Compound, Symmetry, Case, lab value, Functional, Remark, Result
ScHfGa6, P4/mmm, -, -, hybrid DFT (HSE06), doubtful, DOS within ~0.2 eV of EF 0.176 states/eV per atom
In3Sb2, P-3m1, -, -, PBEsol+D3, -, DOS within ~0.2 eV of EF 0.357 states/eV per atom
Zr4In2BO, P-3m1, -, -, DFT-PBEsol, -, DOS within ~0.2 eV of EF 0.476 states/eV per atom; Voigt–Reuss–Hill shear modulus 66.40 GPa; Hill-averaged Young's modulus 167.4 GPa; stiffness matrix element C11 198.5 GPa; stiffness matrix element C12 74.46 GPa; stiffness matrix element C13 74.41 GPa
InB3P3As, P3m1, -, -, SCAN+rVV10, -, DOS within ~0.2 eV of EF 0.176 states/eV per atom
TiNbGe, I4/mmm, at the lattice parameters of TiVGe, -, optB86b-vdW, -, DOS within ~0.2 eV of EF 0.472 states/eV per atom
MgIrZn, I4mm, -, -, DFT (r2SCAN), -, "DOS within ~0.2 eV of EF 0.239 states/eV per atom; average electron speed at the Fermi level 8.027 10⁵ m/s; unscreened plasma energy averaged over polarisation directions 5.304 eV; free-carrier plasma energy in the ab plane 4.812 eV; intraband plasma energy for polarisation parallel to the c axis 6.172 eV; bulk resistivity × MFP, directional mean 14.37 10⁻¹⁶ Ω m²"
ZrPt2S2Te4, P3m1, -, -, M06-SX, -, DOS within ~0.2 eV of EF 0.163 states/eV per atom
Ag2MgGeTe4, I-42m, at the lattice parameters of K2MgGeTe4, -, TM, -, DOS within ~0.2 eV of EF 0.056 states/eV per atom
Co2MnSb, Fm-3m, at the lattice parameters of Co2MnGa, -, WC, -, DOS within ~0.2 eV of EF 0.993 states/eV per atom; average electron speed at the Fermi level 2.313 10⁵ m/s; degree of spin polarisation around EF -56.43 %; highest spin magnetic moment among all atomic sites 3.140 Bohr magnetons
HfZr2Ag, P4/mmm, -, -, hybrid DFT (HSE06), -, DOS within ~0.2 eV of EF 0.631 states/eV per atom; average electron speed at the Fermi level 2.976 10⁵ m/s
Y3CuGa2Al3, P-62m, -, -, MS0, -, DOS within ~0.2 eV of EF 0.404 states/eV per atom
Ta, Im-3m, "under biaxial strain of -1.5% in the (111) plane, other dimensions fixed", "unstrained Ta (Im-3m): plasma energy 7.2 eV (295 K, Drude fit)", DFT (LDA), -, "DOS within ~0.2 eV of EF 1.345 states/eV per atom; average electron speed at the Fermi level 6.057 10⁵ m/s; unscreened plasma energy averaged over polarisation directions 9.259 eV; free-carrier plasma energy in the ab plane 9.255 eV; intraband plasma energy for polarisation parallel to the c axis 9.266 eV; bulk resistivity × MFP, directional mean 4.038 10⁻¹⁶ Ω m²"
YCuMg5, P4/mmm, -, -, DFT-PBEsol, -, DOS within ~0.2 eV of EF 0.642 states/eV per atom; Voigt–Reuss–Hill shear modulus 21.68 GPa; Hill-averaged Young's modulus 56.11 GPa; stiffness matrix element C11 59.07 GPa; stiffness matrix element C12 43.92 GPa; stiffness matrix element C13 32.48 GPa
Sn3ZnSe4, Amm2, at the lattice parameters of Cd3ZnSe4, -, DFT-PBEsol, -, DOS within ~0.2 eV of EF 0.277 states/eV per atom
VNb2C2, Immm, -, -, HSEsol+SOC, -, DOS within ~0.2 eV of EF 0.307 states/eV per atom
VFeCoGa, F-43m, +0.8% biaxial strain parallel to (001), -, DFT (LDA), -, DOS within ~0.2 eV of EF 1.020 states/eV per atom; average electron speed at the Fermi level 1.390 10⁵ m/s; degree of spin polarisation around EF 53.88 %; highest spin magnetic moment among all atomic sites 0.471 Bohr magnetons
Ti3PtCo2, P4/mmm, -, -, DFT (r2SCAN), -, DOS within ~0.2 eV of EF 0.797 states/eV per atom; degree of spin polarisation around EF 39.44 %; highest spin magnetic moment among all atomic sites 1.312 Bohr magnetons
RhCu2Al3, P-3m1, -, -, r2SCAN+SOC, -, DOS within ~0.2 eV of EF 0.218 states/eV per atom
Cu3Au-type VPt3, -, uniaxially strained by +1.5% along [001], "unstrained VPt3 (phase not stated): ordered moment 1 μB (for V, 1.7 K, atomically ordered)", hybrid DFT (HSE06), -, "DOS within ~0.2 eV of EF 0.458 states/eV per atom; degree of spin polarisation around EF 51.31 %; highest spin magnetic moment among all atomic sites 1.940 Bohr magnetons; strain-induced change in total energy 2.516 meV atom⁻¹; uniaxial stress (+ tensile, − compressive) 3.834 GPa"
LuNi4Au, F-43m, at the lattice parameters of HfNi4Au, -, hybrid DFT (HSE06), -, DOS within ~0.2 eV of EF 0.459 states/eV per atom
AuIn2, Fm-3m, -, -, AM05, -, DOS within ~0.2 eV of EF 0.347 states/eV per atom; average electron speed at the Fermi level 11.55 10⁵ m/s
Cu2HfP2, P-3m1, -, -, vdW-DF3-opt2, -, DOS within ~0.2 eV of EF 0.129 states/eV per atom
ZrAuPdAl, F-43m, -, -, hybrid DFT (HSE06), -, DOS within ~0.2 eV of EF 0.336 states/eV per atom; average electron speed at the Fermi level 7.059 10⁵ m/s
CaRh2O6, P-31m, -, -, hybrid DFT (HSE06), -, DOS within ~0.2 eV of EF 0.335 states/eV per atom; degree of spin polarisation around EF -100 %; highest spin magnetic moment among all atomic sites 0.865 Bohr magnetons
MgRh5, P-62m, -, -, LDA (VWN), -, DOS within ~0.2 eV of EF 1.240 states/eV per atom
CrGa2S4, P-3m1, -1.5% biaxial strain parallel to (0001), -, r2SCAN+rVV10, -, DOS within ~0.2 eV of EF 0.509 states/eV per atom; degree of spin polarisation around EF 77.26 %; highest spin magnetic moment among all atomic sites 3.467 Bohr magnetons; strain-induced change in total energy 3.728 meV atom⁻¹; avg. in-plane stress (+ = tension) -2.053 GPa
Ca2AuCu, P4/mmm, -, -, DFT (r2SCAN), -, "DOS within ~0.2 eV of EF 0.675 states/eV per atom; average electron speed at the Fermi level 6.379 10⁵ m/s; unscreened plasma energy averaged over polarisation directions 6.457 eV; free-carrier plasma energy in the ab plane 6.550 eV; intraband plasma energy for polarisation parallel to the c axis 6.266 eV; bulk resistivity × MFP, directional mean 9.201 10⁻¹⁶ Ω m²"
Ca2FeCo3Si2P2, C2, +1.2% biaxial strain in the (001) plane, -, optB88-vdW, -, DOS within ~0.2 eV of EF 0.503 states/eV per atom; strain-induced change in total energy 2.988 meV atom⁻¹; avg. in-plane stress (+ = tension) 2.567 GPa
Pd3CuSn2, P4/mmm, -, -, hybrid DFT (HSE06), -, DOS within ~0.2 eV of EF 0.353 states/eV per atom
MoRh2Cu, Pmmm, -, -, mBEEF, -, DOS within ~0.2 eV of EF 0.551 states/eV per atom; average electron speed at the Fermi level 5.734 10⁵ m/s
AuCuIn4, I422, -, -, hybrid DFT (HSE06), -, DOS within ~0.2 eV of EF 0.279 states/eV per atom
WNi8, I4/mmm, -, -, hybrid DFT (HSE06), -, DOS within ~0.2 eV of EF 0.553 states/eV per atom